DFT results

* PdCu7In4 [P-3m1]: PBEsol N(E) within ~0.4 eV of EF 0.232 states/eV per atom
* Fe₃Pt₂Co₃ [#115], biaxially strained by +0.5% in the (001) plane: PBEsol net spin moment 1.75 μB/atom
* BN [#42], P = 3 GPa: rev-vdW-DF2 (remark: without LO-TO splitting) maximum zone-center phonon frequency (no LO-TO splitting) 1356 cm-1; vs experiment: BN (hexagonal, AA' stacking, P63/mmc) at ambient pressure: highest zone-centre phonon = 1367 cm⁻¹ (infrared spectroscopy)
* LiLa2FeO6 [R-3], +1.2% biaxial strain in the (0001) plane: HSE06 net spin moment 0.30 μB/atom
* Ti₂NF₂Br [#47]: r²SCAN+rVV10 N(E) within ~0.2 eV of EF 0.351 states/eV per atom
* AlB₃N₄ [#44], P = 3 GPa: r²SCAN+D3(BJ) (remark: doubtful) hole conductivity effective mass (directional harmonic mean) 1.085 m0
* NaRb₃H₄ [#47]: r2SCAN (remark: doubtful) hole conductivity effective mass (directional harmonic mean) 0.904 m0
* Sc₂InAlN₄ [#65], under uniaxial strain of +1% in the [100] direction: PBEsol computed energy band gap 0.85 eV
* Cs2PNO6 [Pm], +1% biaxial strain in the (100) plane: PBE0@PBE computed minimum vertical band gap 5.850 eV
* rocksalt MgS [#225]: GW (G0W0 from PBE) computed minimum vertical band gap 5.258 eV
* Ni₂In₃ [#164], biaxially strained by +1% in the (11-20) plane: PBEsol (remark: doubtful) total energy per atom referenced to zero strain 1.772 meV/atom
* CdZnO₂ [#8], biaxially strained by +0.75% in the (001) plane: PBE (remark: doubtful: the gap is so narrow that the bands may be crossed or inverted) computed energy band gap 0.09 eV